Calculated properties

TiFePtZn (F-43m, No. 216)
functional: r²SCAN+SOC
magnetic anisotropy constant: -4.46 MJ/m³
magnetic anisotropy energy: -1.6 meV per magnetic atom

Sc6TeSe5 (C2/m)
functional: DFT-r2SCAN
electrons per atom (filled shells, Sc 3d): 2.0
band centre from the Fermi level (filled shells, Sc 3d): -3.13 eV
electrons per atom (filled shells, Te 5s): 1.7
band centre from the Fermi level (filled shells, Te 5s): -12.90 eV
electrons per atom (filled shells, Te 5p): 4.7
band centre from the Fermi level (filled shells, Te 5p): -4.38 eV

C12H10N2O4SZn (C2/c, No. 15)
functional: r²SCAN+rVV10
hole mass (along a): 0.75 m_e

YCr6P4 (P-6m2, No. 187)
functional: DFT-r2SCAN
energy of formation: -0.64 eV/atom

Ba2CaIn2O6 (I4/mmm, No. 139)
functional: DFT-r2SCAN
energy above hull: 35 meV/atom
cohesive energy: 4.99 eV/atom
density: 6.05 g/cm³

AgAlSn (P21/m)
functional: DFT-r2SCAN
elastic constant (C44): 35.9 GPa
elastic constant (C55): 15.5 GPa
elastic constant (C66): 8.0 GPa
elastic constant (C15): -0.4 GPa
elastic constant (C25): -0.3 GPa
elastic constant (C35): -0.5 GPa

MgPtSbO6 (P-31c, No. 163)
functional: DFT-r2SCAN
log moment slope with log volume: 0.09
hydrostatic bulk modulus: 125 GPa

TmCd3 (Cmcm, No. 63)
functional: DFT-r2SCAN
resistivity times mean free path along worst axis: 22.4 ×10⁻¹⁶ Ω m²

barium yttrium tantalate (Fm-3m, No. 225)
functional: DFT-r2SCAN
shear modulus: 87.6 GPa
Young's modulus: 220 GPa
Poisson ratio: 0.26
density: 7.03 g/cm³
hydrostatic bulk modulus: 151 GPa
universal anisotropy index: 0.23
measured: bulk modulus 157 GPa (powder, synchrotron X-ray diffraction in a diamond anvil cell)

MnSb2F12 (P-1, No. 2)
functional: DFT-HSE06
calculated least direct gap: 4.63 eV
calculated band gap with spin-orbit coupling: 4.63 eV

C11H8N3NiS4 (P-1, No. 2)
functional: r²SCAN+rVV10
effective density of valence states at 300 K: 3.9e+20 per cm³
distance to the next valence band of its spin: 0.03 eV
distance to the valence top of the other spin: 0.73 eV

BaY2AgAu2In3 (Amm2, No. 38)
functional: DFT-r2SCAN
resistivity times mean free path along worst axis: 37.2 ×10⁻¹⁶ Ω m²

MnNi6In (P4/mmm, No. 123)
functional: DFT-r2SCAN
bulk modulus: 177 GPa

Ni2RhCu (P4/mmm, No. 123)
functional: DFT-r2SCAN
field gradient Vzz (Ni): -0.96 ×10²¹ V/m²
field gradient's asymmetry (Ni): 0.00
quadrupole coupling size (Ni): 3.77 MHz
highest NQR line (Ni): 1.88 MHz
field gradient Vzz (Rh): -1.42 ×10²¹ V/m²
field gradient's asymmetry (Rh): 0.00

LaPdAuGa2 (P4/nmm, No. 129)
functional: DFT-r2SCAN
remark: metallic, and in good metals electrons carry most of the heat
bulk over shear modulus: 4.12
longitudinal sound speed: 3.79 km/s
transverse sound speed: 1.62 km/s
mean sound speed: 1.83 km/s
Debye temperature: 200 K
minimum lattice thermal conductivity: 0.53 W/(m K)

YMgAlGe2 (P3m1, No. 156)
functional: DFT-r2SCAN
interband ε2 (0.5 eV): 1.4
interband ε2 (0.75 eV): 0.49
interband ε2 (1 eV): 7.4
interband ε2 (1.25 eV): 18
interband ε2 (1.5 eV): 19
interband ε2 (2 eV): 16

CaNi2Sn2 (C2/m, No. 12)
functional: DFT-r2SCAN
resistivity times mean free path along worst axis: 17.1 ×10⁻¹⁶ Ω m²

FrMnVF6 (Imma, No. 74)
functional: r²SCAN+U
distance to the next valence band of its spin: 0.10 eV

half-Heusler LiGaSi
functional: r²SCAN+SOC
valence split off energy: 0.080 eV
valence spin splitting: 0.00 meV
conduction spin splitting: 0.00 meV

Sc2Cu3Ga4 (Cmce, No. 64)
functional: DFT-r2SCAN
electrons per atom (filled shells, Ga 4p): 2.6
band centre from the Fermi level (filled shells, Ga 4p): -3.28 eV

Ca8Mg2Cu (C2/m, No. 12)
functional: DFT-r2SCAN
elastic constant (C46): 2.7 GPa

Cs3Rb3Zn2O5 (Cm)
functional: DFT-r2SCAN
r2SCAN gap without the coupling: 2.15 eV

Ca3Mg4Ge4 (Immm)
functional: DFT-r2SCAN
elastic constant (C44): 44.2 GPa
elastic constant (C55): 36.5 GPa
elastic constant (C66): 54.8 GPa

MgCoRh2C (P4/mmm)
functional: DFT-r2SCAN
permittivity at 633 nm (ε1): -5.8
permittivity at 633 nm (ε2): 27

Ca2PdCu4Ge3 (P-4m2, No. 115)
functional: DFT-r2SCAN
states at the Fermi level per eV per atom of its element (Ca 3d): 0.29
states at the Fermi level per eV per atom of its element (Pd 4d): 0.29
states at the Fermi level per eV per atom of its element (Cu 3d): 0.14
states at the Fermi level per eV per atom of its element (Ge 4s): 0.034
states at the Fermi level per eV per atom of its element (Ge 4p): 0.60

BiCr(PO4)2 (P-3m1, No. 164)
functional: r²SCAN+U shifted to the HSE06 gap
onset of direct absorption at 1 per μm: 5.18 eV
calculated onset above band gap: 0.34 eV
onset of direct absorption at 10 per μm: 5.60 eV
direct absorption at 589 nm: 0.00 per μm
efficiency of an ideal solar cell 0.5 μm thick by direct absorption: 0.0 %

Sc2TaAl9 (P4/mmm, No. 123)
functional: DFT-r2SCAN
plasma frequency: 5.43 eV
rms Fermi velocity: 7.16 ×10⁵ m/s
resistivity times mean free path: 13.2 ×10⁻¹⁶ Ω m²
lowest plasma frequency: 5.42 eV
highest plasma frequency: 5.47 eV
resistivity times mean free path along best axis: 12.8 ×10⁻¹⁶ Ω m²

LiCoPdF6 (P4_2nm, No. 102)
functional: r²SCAN+U
energy of formation: -2.16 eV/atom

NaLiGa2Se4 (I-4, No. 82)
functional: r²SCAN+rVV10
electron mass (in the ab plane): 0.27 m_e
electron mass (along c): 0.29 m_e

Y4InGe3 (Pmm2, No. 25)
functional: DFT-r2SCAN
interband ε2 (0.5 eV): 28
interband ε2 (0.75 eV): 24
interband ε2 (1 eV): 20
interband ε2 (1.25 eV): 14
interband ε2 (1.5 eV): 10
interband ε2 (2 eV): 13

Sr4GeTe5 (I4, No. 79)
functional: r²SCAN+rVV10 shifted to the HSE06 gap
refractive index at long wavelengths: 2.62
electronic permittivity: 6.85
refractive index at 589 nm: 2.92
birefringence at long wavelengths: 0.101
birefringence at 589 nm: 0.145
onset of direct absorption at 1 per μm: 2.91 eV

Tl3BiSc2S6 (C2/m, No. 12)
functional: DFT-r2SCAN
electron density of states mass: 0.60 m_e
effective density of conduction states at 300 K: 1.2e+19 per cm³
distance to the next conduction band: 0.91 eV
hole mass: 0.41 m_e
hole density of states mass: 0.46 m_e
effective density of valence states at 300 K: 7.8e+18 per cm³